Simulation summary

## Hf2Pt3S7Se3 (Cm)
rVV10 results
remark: without LO-TO splitting
highest phonon wavenumber at q = 0 (without LO–TO splitting): 329 1/cm

## LaV6Sn6 (P6/mmm), antimony on the tin site (site 1 of 3), 1 in 18
mBEEF results
D(E) averaged from about 0.4 eV below to about 0.4 eV above EF: 0.609 states/eV per atom

## Nb2AuC (R-3m)
GGA-PBEsol results
D(E) averaged from about 0.4 eV below to about 0.4 eV above EF: 0.499 states/eV per atom

## (11-20)-oriented Ga4NP2Sb surface (P3m1), 7.6 Å film
BLYP results
electron affinity χ: 3.76 eV

## HfCoNiIn (F-43m), iron on the nickel site, 1 in 8
r2SCAN+rVV10 results
D(E) averaged from about 0.4 eV below to about 0.4 eV above EF: 0.338 states/eV per atom
spin polarization ratio near the Fermi energy: 33.03 %
net magnetic moment of the simulation cell (spin only): 14.02 μB
largest local spin magnetic moment μ_spin: 1.516 μB

## scheelite-type ScVO4 (I41/a), Lu substituting for V, 1 in 8
HSE results
calculated maximum gap around the Fermi energy: 2.624 eV
calculated energy gap between occupied and unoccupied states: 0.000 eV
net magnetic moment of the simulation cell (spin only): 2 μB
largest local spin magnetic moment μ_spin: 0.324 μB
lab value: undoped ScVO4 (I41/amd): optical gap = 3.49 eV (77 K, lowest band of the luminescence excitation spectrum)

## BaZn2AlGe (I4mm)
rev-vdW-DF2 results
D(E) averaged from about 0.4 eV below to about 0.4 eV above EF: 0.331 states/eV per atom

## (001)-oriented Y2Te3 surface (Fddd), 12.9 Å film
HISS results
calculated Eg^dir: 2.104 eV

## CaMg8Al4 (C2/m), neutral calcium-on-aluminum antisite defect, 26-atom cell
GGA-PBEsol results
D(E) averaged from about 0.4 eV below to about 0.4 eV above EF: 0.427 states/eV per atom

## KNa2VSe4 (I-42m)
GGA-PBEsol results
lowest optical phonon frequency at Γ (imaginary shown as negative): 40.94 1/cm

## BaAg2HfSe4 (I222), (001) surface, 4.2 Å film
PET-OMat-S (machine-learned potential) results
γ_surf: 0.17 J m-2

## HfZrSe4 (Pc)
WC results
volume per atom: 22.4 Å^3/atom

## Zr3VIn2C2 (P3m1), (11-20) surface, 4.9 Å film
GGA-PBEsol results
D(E) averaged from about 0.2 eV below to about 0.2 eV above EF: 0.747 states/eV per atom

## Ga2S3 (I41md), germanium on the gallium site, 25% Ge
r²SCAN results
a: 6.809 Å
cell parameter along the c axis: 11.08 Å
doped-site bond distance d_avg, averaged over the 4 nearest neighbours: 2.423 Å
relative variation of the volume per atom: 4.851 %

## (10-10)-oriented Au5CuSn6 surface (P-31m), 19.3 Å film
HSE results
remark: doubtful
D(E) averaged from about 0.2 eV below to about 0.2 eV above EF: 0.368 states/eV per atom

## Ba3Zn4Ga2 (C2/m), germanium on the gallium site, 25% Ge
HSE results
D(E) averaged from about 0.4 eV below to about 0.4 eV above EF: 0.564 states/eV per atom

## Ga6AlN7 (I-4m2)
DFT-LDA results
calculated maximum gap around the Fermi energy: 2.034 eV
calculated energy gap between occupied and unoccupied states: 2.034 eV

## TaNb14Rh (P4/mmm), neutral niobium vacancy (site 1 of 5), 32-atom cell, from the pure elements
GGA-PBEsol results
formation enthalpy: 3.42 eV

## Ni3Ga7 (Im-3m), neutral nickel interstitial, 40-atom cell, Ga-rich
GGA-PBEsol results
formation enthalpy: 1.52 eV

## YIrAl4Si2 (P4/mmm), palladium on the iridium site, 1 in 4
GGA-PBEsol results
substitution energy: 0.74 eV

## Mn2Fe2NiPd2 (I4mm)
r²SCAN results
volume per atom: 12.9 Å^3/atom

## Zr5AgIn4 (P4/mmm), mercury on the indium site (site 1 of 2), 1 in 16
GGA-PBEsol results
D(E) averaged from about 0.4 eV below to about 0.4 eV above EF: 0.688 states/eV per atom

## (101)-oriented Sc3RhCo2 surface (P4/mmm), 11.8 Å film
GGA-PBEsol results
E_vac − EF: 3.49 eV

## CuSiO3 (Pmma), chlorine on the oxygen site (2-fold site), 1 in 18
r2SCAN+D3(BJ) results
remark: not the ground state
substitution energy: 3.96 eV

## (001)-oriented Ni8Al surface (I4/mmm), 5.2 Å film
DFT-LDA results
magnetization M: 0.40 μ_B/atom

## (001)-oriented Y3Fe4Ga4 surface (I-43m), 3.6 Å film
r²SCAN results
magnetization M: 0.78 μ_B/atom

## Mn2FeTaO6 (R3)
GGA-PBEsol results
largest local spin magnetic moment μ_spin: 4.016 μB

## ScAgCr2O8 (I-4m2)
r²SCAN results
a: 6.974 Å
cell parameter along the c axis: 6.085 Å

## Sn3S5Se, Bi substituting for S (site 2 of 2) in a sheet, 1 in 20
HISS results
remark: doubtful
electron affinity χ: 5.65 eV

## HfPtZn (Cmcm), (100) surface, 6.5 Å film
vdW-DF-cx results
remark: doubtful: it includes the strain energy of another functional's geometry
γ_surf: 2.41 J m-2

## SnPt3S4Se4 (Cm), neutral Se vacancy (site 4 of 4), 36-atom cell
TM results
calculated energy gap between occupied and unoccupied states: 0.111 eV

## (110)-oriented CsBeCl3 surface (C2/m), 7.0 Å film
HSE12 results
electron affinity χ: 0.88 eV